Calculated properties

r2SCAN+rVV10 predicts that tetragonal Li6RhBr8 (I4/mmm) has a computed band gap of 0.50 eV.
DFT-r2SCAN predicts that Ba2Mn2Sb2O (P63/mmc) has a computed band gap of 0.97 eV. As measured, Ba2Mn2Sb2O (P63/mmc) has a band gap of 0.59 eV (single crystal, transport gap).
DFT-r2SCAN predicts that cubic LiSnBi (F-43m) has a computed band gap of 0.00 eV.
r2SCAN+rVV10 gives orthorhombic PbEu3S4 (Cmmm) a computed band gap of 0.00 eV.
DFT-r2SCAN gives tetragonal ScTa2Au2 (I4/mmm) a computed band gap of 0.00 eV.
vdW-DF-cx gives tetragonal LiCu2TaSe4 (I-42m) a computed band gap of 1.61 eV.
DFT-HSE06 predicts that hexagonal MnCN2 (manganese carbodiimide) (P63/mmc) has a computed band gap of 3.29 eV. As measured, MnCN2 (R-3m) has a band gap of 3.4 eV (powder, 295 K, N K-edge X-ray emission and absorption).
DFT-PBE predicts that tetragonal Li2WO4 (lithium tungsten oxide) (I-42d) has a computed band gap of 4.94 eV. When Li2WO4 (R-3) is measured, the optical gap is 4.1 eV (direct-transition Tauc fit, Kubelka-Munk Tauc plot).
DFT-HSE06 predicts that Ba2AuN (R-3m) has a computed band gap of 1.08 eV.
r2SCAN+rVV10 predicts that Mg2MnPBr3 (P3m1) has a computed band gap of 0.86 eV.
DFT-HSE06 predicts that orthorhombic Li3CdZn2Sb3 (Imm2) has a computed band gap of 1.36 eV.
DFT-HSE06 predicts that tetragonal Li3AuS2 (P42/mcm) has a computed band gap of 2.73 eV.
DFT-HSE06 predicts that tetragonal LuSeF (P4/nmm) has a computed band gap of 1.97 eV.
r2SCAN+D4 predicts that α-tungsten hexachloride has a computed band gap of 1.89 eV.
DFT-HSE06 gives orthorhombic NaGaH4 (sodium tetrahydrogallate) (C2221) a computed band gap of 5.81 eV.
r2SCANh predicts that monoclinic Sr2(SeO3)(SeO4) (P21/m) has a computed band gap of 5.52 eV.
DFT-HSE06 predicts that monoclinic Bi2MgTiO6 (bismuth magnesium titanate) (P21/c) has a computed band gap of 3.39 eV.
r2SCANh predicts that LiAlP2 (P-421m) has a computed band gap of 1.89 eV.
DFT-HSE06 gives tetragonal Ra2BiTaO6 (P4/mmm) a computed band gap of 2.11 eV.
DFT-r2SCAN predicts that D022 MoNi3 (I4/mmm) has a computed band gap of 0.00 eV.
r2SCAN+rVV10 gives monoclinic Tl3Hg3ScO3 (C2/m) a computed band gap of 0.43 eV.
DFT-HSE06 gives monoclinic OsPTe (P21/c) a computed band gap of 1.94 eV.
r2SCAN+U predicts that monoclinic Mn2CrI7 (C2) has a computed band gap of 0.61 eV.
DFT-PBE predicts that triclinic Ca2Hf5O12 (P-1) has a computed band gap of 4.30 eV.
r2SCAN+rVV10 gives tetragonal RbAlSe2 (I-4m2) a computed band gap of 2.34 eV.
r2SCAN+rVV10 gives tetragonal Tl2AlF5 (P4/mmm) a computed band gap of 4.04 eV.
DFT-HSE06 predicts that orthorhombic KNaPdF4 (Pmmm) has a computed band gap of 3.01 eV.
DFT-PBE predicts that cubic HfOs3 (Pm-3m) has a computed band gap of 0.00 eV.
DFT-r2SCAN predicts that monoclinic Li4Ca3O2(BO3)2 (C2/m) has a computed band gap of 4.92 eV.
DFT-r2SCAN gives orthorhombic InIrS (Pmn21) a computed band gap of 0.00 eV.
DFT-HSE06 predicts that tetragonal Ba4Bi2O (I4mm) has a computed band gap of 1.07 eV.
r2SCAN+rVV10 gives tetragonal BaPdCl4 (I4/mcm) a computed band gap of 1.28 eV.